According to LDA (VWN), CdCl2-type CoCl₂ (R3̄m, #166) (under uniaxial strain of +1.6% in the [112̄0] direction) has a largest spin moment on one atom of 2.484 μB. Experiment gives unstrained CoCl2 (R-3m) an ordered moment of 3 μB (for Co, neutron diffraction).

According to GGA-PBE, orthorhombic tridymite (SiO2) (C2221) (+1.5% uniaxial strain along [010]) has a volume of 15.6 Å³/atom. When unstrained SiO2 (C2221) is measured, the volume is 15.08 Å³/atom (diffraction).

At the GGA-PBE level, LaGdO2S (P3m1) (-3% uniaxial strain along [11-20]) shows a volume of 18.4 Å³/atom.

According to HSE, Ba₃Y₂S₆ (I4/mmm, #139) has a calculated band gap of 2.50 eV.

At the PBE+U level, NaFe₂F₇ (Cmmm, #65) shows a formation energy of -2.68 eV/atom.

At the GW (G0W0 from PBE) level, SiGe (Pmma, #51) shows a calculated smallest direct gap of 0.860 eV.

According to HSE06@PBE, CdSnBr₄ (C2/m, #12) has a calculated smallest direct gap of 3.564 eV.

According to GGA-PBEsol, SnGePb₆ (P4̄2m, #111) (external pressure of 6 GPa) has a calculated band gap of 0.00 eV.

At the r2SCAN+rVV10 level, VSnS4 (P2/m) shows a net magnetic moment of 0.17 μB/atom.

At the optB88-vdW level, CoPtNi2Si4 (Pm) (+0.8% uniaxial strain along [100]) shows a density of states within about 0.2 eV of the Fermi level of 0.282 states/eV per atom.

According to EDIP (force field), Si (Ia3̄, #206) (under biaxial strain of -1.5% in the (001) plane) (remark: without LO-TO splitting) has a highest zone-center phonon frequency of 558 cm-1. In experiments on unstrained Si (Fd-3m), the highest zone-centre phonon is 520 cm⁻¹ (Raman scattering).

At the SevenNet-l3i5 (machine-learned potential) level, Pb₂TiSnO₆ (P4/mmm, #123) shows a lowest optical phonon at the zone centre (negative if imaginary) of -230.4 cm⁻¹.